Q: What does TM give for trigonal CsSrBiBr6 [P-31c, No. 163] (remark: doubtful: it includes the strain energy of another functional's geometry)?
A: The formation energy is -1.65 eV per atom.

Task: estimate the MGGAC result for orthorhombic ordered Mg0.25Cd0.5Zn0.25O [Pmm2, No. 25].
Answer: computed smallest direct gap 1.143 eV

Q: What does hybrid DFT (HSE06) give for cubic Ba2PbTiO6 [Fm-3m, No. 225] ((001) plane strained biaxially by +2%)?
A: The computed band gap is 2.64 eV.

Task: estimate the DFT (PBEsol) result for TiNi3 [Pmmn].
Answer: volume 11.4 Å³ per atom
In the lab, TiNi3 (P63/mmc) shows a volume of 11.67 Å³/atom (diffraction).

Task: estimate the DFT (PBEsol) result for rhombohedral zinc tin trioxide [R32, No. 155].
Answer: lattice constant a 5.278 Å, lattice constant c 14.22 Å, density 6.740 g/cm³ and mean distance to the nearest neighbour 2.033 Å

Task: estimate the DD-RSH-CAM result for α-cristobalite germanium(IV) oxide (uniaxially strained by +1% along [100]).
Answer: computed band gap 8.27 eV
Experimentally, unstrained GeO2 (amorphous) has an optical gap of 5.6 eV (absorption edge, fused glass).

Q: What does DFT (PBEsol) give for monoclinic RbSbF4 [C2, No. 5]?
A: The shear modulus (Hill average) is 7.04 GPa, the Young's modulus (Hill average) is 18.64 GPa, the longitudinal speed of sound in a polycrystal is 2.585 km/s, the transverse speed of sound in a polycrystal is 1.319 km/s and the elastic Debye temperature is 163.8 K.

Q: What does DFT (r2SCAN) give for rhombohedral GST-124 [R-3m, No. 166]?
A: The density of states within about 0.2 eV of the Fermi level is 0.327 states/eV per atom.

Task: estimate the PET-OMat-S (machine-learned potential) result for cubic copper thiochromite [Fd-3m, No. 227] (initial space group I41/amd).
Answer: volume 17.0 Å³ per atom
Measurements on it find a volume of 16.86 Å³/atom (diffraction).

Task: estimate the MACE-MPA-0 (machine-learned potential) result for hexagonal indium monoantimonide [P-6m2, No. 187].
Answer: volume 27.6 Å³ per atom
As measured, InSb (F-43m) has a volume of 33.98 Å³/atom (diffraction).

Q: What does rSCAN give for trigonal NaLiZnS2 [P3m1, No. 156] ((0001) plane strained biaxially by +0.75%)?
A: The electron effective mass is 0.23 electron masses.

Task: estimate the MACE-MPA-0 (machine-learned potential) result for monoclinic ordered Na0.5Li0.5RuO3 [C2, No. 5] (remark: doubtful: it relaxed to a cell whose proportions differ from the given one's by over 8%).
Answer: formation energy -1.34 eV per atom

Task: estimate the DFT (PBEsol) result for tetragonal TiAu6Zn [P4/mmm, No. 123].
Answer: volume 16.6 Å³ per atom

Q: What does vdW-DF-C09 give for monoclinic MgCd2Zn3Te6 [Cm, No. 8] (biaxially strained by -2.25% in the (010) plane, cell otherwise fixed)?
A: The computed band gap is 1.14 eV.

Task: estimate the HISS result for BaCr2O5 [Pmmn] (+4.5% uniaxial strain along [001]).
Answer: magnetic moment 0.00 μB per atom

Q: What does PET-OMat-S (machine-learned potential) give for ZrNb2Ti3Ge2Si [Amm2] (-2.4% biaxial strain in the (010) plane)?
A: The energy relative to the unstrained cell is 17.02 meV/atom and the mean in-plane stress, positive in tension is -7.022 GPa.

Task: estimate the PBEsol+DMFT result for D03 trimanganese silicide ((001) plane strained biaxially by +1%).
Answer: computed band gap 0.00 eV
In experiments on unstrained Mn3Si (Fm-3m), the band gap is 0 eV (a metal, no gap).

Task: estimate the DFT (PBEsol) result for tetragonal Pb3ZnS4 [P4/mmm, No. 123].
Answer: volume 23.7 Å³ per atom

Task: estimate the DFT (r2SCAN) result for orthorhombic Ni2BiSbO8 [Imm2, No. 44].
Answer: lattice constant a 6.560 Å, lattice constant b 6.666 Å, lattice constant c 6.073 Å, density 7.205 g/cm³ and mean distance to the nearest neighbour 1.931 Å

Task: estimate the hybrid DFT (HSE06) result for trigonal ordered HgBe2Se1.5Te1.5 [P3m1, No. 156].
Answer: computed band gap 0.60 eV

Task: estimate the r2SCAN+rVV10 result for trigonal GeSb4Se7 [P-3m1, No. 164] (uniaxially strained by +1% along [1-100]).
Answer: lattice constant a 4.047 Å, lattice constant c 22.45 Å, density 5.839 g/cm³, mean distance to the nearest neighbour 2.812 Å, shortest distance from Se to its first shell of neighbours 2.787 Å and longest distance from Se to its first shell of neighbours 3.001 Å

Q: What does MACE-MPA-0 (machine-learned potential) give for Y2Re2CSi2 [C2/m] (at 9 GPa)?
A: The volume is 16.1 Å³ per atom.

Q: What does HLE17 give for cubic perovskite KYbF3 [Pm-3m]?
A: The onset of strong absorption (10 per μm) is 9.813 eV, the reflectance at 589 nm is 2.489 %, the refractive index at 589 nm is 1.375, the extinction coefficient at 589 nm is 0.000, the refractive index at 193 nm is 1.433 and the extinction coefficient at 193 nm is 0.000.

Task: estimate the DFT (PBEsol) result for tetragonal ordered Al2Sn0.5Ge0.5Te [I-4, No. 82] (uniaxially strained by +1.2% along [110]).
Answer: volume 28.5 Å³ per atom

Task: estimate the DFT (PBEsol) result for Mg3Mn3Se2Te4 [P3m1].
Answer: lattice constant a 4.376 Å, lattice constant c 21.31 Å, density 4.256 g/cm³ and mean distance to the nearest neighbour 2.631 Å

Q: What does DFT (PBEsol) give for triclinic C14H18Br2At2N2 [P-1, No. 2] (uniaxially strained by +1.5% along [100])?
A: The volume is 13.4 Å³ per atom.

Task: estimate the MACE-MPA-0+D3(BJ) (machine-learned potential) result for orthorhombic LiO2Br [Cmcm, No. 63].
Answer: lowest optical phonon at the zone centre (negative if imaginary) 68.69 cm⁻¹

Task: estimate the DFT (PBEsol) result for monoclinic Fe5Co2 [C2/m, No. 12] (uniaxially strained by +3% along [010]).
Answer: magnetic moment 2.28 μB per atom

Task: estimate the DFT (LDA) result for trigonal Hf2Zr3N4 [P-3m1, No. 164] (biaxially strained by +3% in the (0001) plane, cell otherwise fixed) (remark: doubtful: the average over energy may be far from the value at the Fermi level itself, and can even change the other way).
Answer: density of states within about 0.2 eV of the Fermi level 0.523 states/eV per atom

Q: What does DFT (r2SCAN) give for monoclinic Pb3Cd2S5 [C2/m, No. 12]?
A: The electron effective mass is 0.32 electron masses.

Task: estimate the DFT (PBEsol) result for tetragonal MoRh3Pt4 [I4/mmm, No. 139].
Answer: volume 14.4 Å³ per atom

Q: What does DFT (r2SCAN) give for tetragonal V8FeCoZn2 [I4/mmm, No. 139] (remark: doubtful)?
A: The volume is 13.2 Å³ per atom.